Computed values

yellow-phase CsSnI$_{3}$ (Pnma) was studied in HSEsol, where its theoretical electronic band gap equals 2.57 eV.
Pd$_{3}$P$_{2}$S$_{8}$ (P$\bar{3}$m1) (r2SCAN+rVV10 optimized structure) was studied in PBEsol-1/2, where its theoretical lowest direct bandgap equals 1.84 eV.
Within vdW-DF3-opt2, CoGa2O4 (Imma) is found to have a cell length a of 5.729 Å, a b-axis lattice constant of 5.979 Å and a lattice constant c of 8.457 Å.
Pb$_{3}$Bi(PO$_{4}$)$_{3}$ (Cc) (at the r2SCAN geometry) was studied in r2SCANh, where its theoretical lowest direct bandgap equals 5.05 eV.
marcasite FeTe$_{2}$ (Pnnm) was studied in BEEF-vdW, where its cell length a equals 5.290 Å, its b-axis lattice constant equals 6.296 Å and its lattice constant c equals 3.915 Å. In the lab, it shows a = 5.26 Å (ε, oP6, on the paper's own axes).
Within r2SCAN, corrected for spin-orbit coupling, B33 HfPt is found to have a ΔE$_{f}$ of -1.22 eV per atom. When it is measured, the formation enthalpy is -226 kJ/mol (experimental value quoted from Gachon et al.).
B2 Ce1 Co3 (P6/mmm) was studied in RPBE, where its cell length a equals 5.070 Å and its lattice constant c equals 3.041 Å. When it is measured, a = 5.057 Å (298 K).
Within r²SCAN, FeOCl (Pmmn) is found to have a cell length a of 3.322 Å, a b-axis lattice constant of 3.739 Å and a lattice constant c of 8.131 Å. Experiment gives it a = 3.302, b = 3.78, c = 7.917 Å (diffraction, on the paper's own axes).